Simulation summary

crystal, space group, method, remark, result, observed
rhombohedral palladium nickel silicide (PdNiSi4), R-3m, DFT-r2SCAN, -, phonon-limited basal-plane resistivity at 300 K 19.61 μΩ·cm; c-axis electron-phonon resistivity at 300 K 22.69 μΩ·cm; dimensionless electron–phonon coupling λel-ph 0.524; electron mean free path (EMFP) at 300 K 7.069 nm, -
monoclinic scandium aluminum gallium nitride (Sc2AlGaN4), C2/m, DFT (LDA), doubtful: it includes the strain energy of another functional's geometry, E_f -1.58 eV per atom, -
cubic strontium gallium oxide (Sr3GaO), Pm-3m, DFT-HSE06, -, lowest ω_opt(Γ) (< 0 if imaginary) 78.25 1/cm, -
orthorhombic osmium tetraphosphide (OsP4), C2221, DFT (LDA), -, lowest ω_opt(Γ) (< 0 if imaginary) 131.3 1/cm, -
tetragonal barium rhodium gallium arsenide (BaRh2GaAs), I4mm, DFT-PBEsol, -, incompressibility 72 GPa, -
trigonal trilithium phosphate (Li3PO4), P-3m1, DFT-r2SCAN, doubtful, hole conductivity effective mass (directional harmonic mean) 3.242 m_e, -
AuAg4In3, P-6m2, r²SCAN+SOC, -, V/N 20.2 A^3/atom, -
rhombohedral intermetallic LuNiCuZn, R3m, BEEF-vdW, -, V/N 16.7 A^3/atom, -
tetragonal iron thiogallate (FeGa2S4), P-42m, DFT-PBEsol, not the ground state, V/N 20.1 A^3/atom, FeGa2S4 (P-3m1): volume 19.91 Å³/atom (diffraction)
trigonal intermetallic BaLaCu2Zn2, P-3m1, DFT-PBEsol, -, density of states N(E) averaged over approximately EF ± 0.2 eV 0.666 states/eV per atom; Hill shear modulus 12.85 GPa; Young's modulus (Voigt–Reuss–Hill average) 35.46 GPa; C11 74.12 GPa; C12 47.44 GPa; C13 42.50 GPa, -
cubic intermetallic W3Ti, Pm-3n, HSEsol, -, computed electronic band gap 0.00 eV, -
CsAlO2, I41/amd, WC, -, computed minimum direct band gap 4.365 eV, -